DFT results

We ran r2SCAN on SrCa2Se3 (P-3m1) and found that its volume is 27.8 Å³/atom.

When RbScCdBr6 (P312) is calculated with HSE06, the computed band gap is 4.29 eV.

When Ba3HfZr2O9 (P-3m1) (+2.25% shear strain between [0001] and [11-20]) is calculated with HSE06, the lowest optical phonon at the zone centre (negative if imaginary) is 84.57 cm⁻¹.

We ran PET-OMAD-S (machine-learned potential) on SnO₂ (No. 72) and found that its volume is 17.0 Å³/atom. In experiments on SnO2 (P42/mnm), the volume is 11.91 Å³/atom (diffraction).

We ran r2SCAN on Zr₂VTiSi₄ (No. 6) and found that its resistivity at 300 K is 46.5 μΩ cm.

We ran PBEsol on BaLiCuSi (No. 160) and found that its density of states within about 0.2 eV of the Fermi level is 0.396 states/eV per atom, its mean Fermi velocity is 4.582 10⁵ m/s, its shear modulus (Hill average) is 23.08 GPa, its Young's modulus (Hill average) is 59.26 GPa, its elastic constant C11 is 109.9 GPa and its elastic constant C12 is 21.32 GPa.

When Ge₁₃C (No. 119) ((001) in-plane biaxial strain of -2%) is calculated with r2SCAN, the strain normal to the (001) plane is 1.422 %.

We ran PET-OMat-S (machine-learned potential) on ordered Sr₀.₅Ca₀.₅Te₃ (No. 81) and found that its volume is 32.2 Å³/atom.

We ran r2SCAN+rVV10 on ordered ZnZr₀.₅Ti₀.₅ (No. 99) and found that its volume is 16.9 Å³/atom.

When Mn₂GaB₆ (No. 166) is calculated with r2SCAN, the density is 5.140 g/cm³, the mean distance to the nearest neighbour is 1.959 Å, the lattice constant a is 5.212 Å, the lattice constant c is 10.07 Å and the mean distance from the Mn site to its 12 nearest neighbours is 2.415 Å.

We ran HSE06 on Sc₂AlN₃ (No. 139) (uniaxial [001] strain of +1.5%) and found that its lowest optical phonon at the zone centre (negative if imaginary) is 98.16 cm⁻¹.

When K₂AuAs (No. 63) is calculated with PBEsol (remark: without LO-TO splitting), the highest zone-center phonon is 215 cm-1.